Computed values

As measured, BaAu2S2 (I41/amd) has a volume of 26.10 Å³/atom (293 K, diffraction). We ran HSEsol on BaAu2S2 [I41/amd] and found that its average volume per atom is 26 A^3/atom.

When RaSr3Zr4O12 [I4mm] is calculated with r2SCANh, the ion-clamped dielectric constant is 4.11, the lowest optical phonon frequency at Γ is -92 cm⁻¹ and the top of the phonon spectrum at Γ with the LO–TO correction applied is 797 cm⁻¹.

We ran r2SCAN meta-GGA on triclinic AgV2O6 [P-1] and found that its magnetic moment per atom is 0.0 μ_B/atom.

When Mg2Sn3O8 [P4332] is calculated with HSE06 hybrid DFT, the theoretical minimum direct band gap is 4.22 eV.

When orthorhombic ErFe2Al [Pmma] is calculated with r2SCAN meta-GGA (remark: 4f levels left out), the theoretical E_gap is 0.0 eV.

We ran optB86b-vdW on La2MgN2 [I4/mmm] and found that its density is 5.71 g cm⁻³, its formation energy ΔE_cp relative to the most competing phases is 43 meV atom⁻¹ and its total density of states (TDOS) at E_F is 0.37 per eV per atom.

We ran HSE06+D3 on monoclinic AuSCl [P2_1/c] and found that its magnetic moment per atom is 0.0 μ_B/atom.

We ran r2SCAN meta-GGA on Nb2InC MAX phase [P63/mmc] and found that its r2SCAN resistivity of a square wire of width 8 nm at room temperature, including any spin-orbit correction is 32.8 μΩ cm, its Drude momentum relaxation time of electrons at room temperature in r2SCAN, with any spin-orbit coupling correction included is 11.3 fs, its electrical resistivity due to phonon scattering at 77 K in the Ziman approximation, using r2SCAN with any correction for spin-orbit interaction is 2.84 μΩ cm, its r²SCAN intraband plasma frequency with spin-orbit coupling correction, if any is 4.24 eV, its r2SCAN phonon-limited temperature coefficient of resistivity α at room temperature with any correction for spin-orbit coupling is 0.402 % per K and its ρ_max/ρ_min over directions (r2SCAN, SOC-corrected where applicable) is 2.06.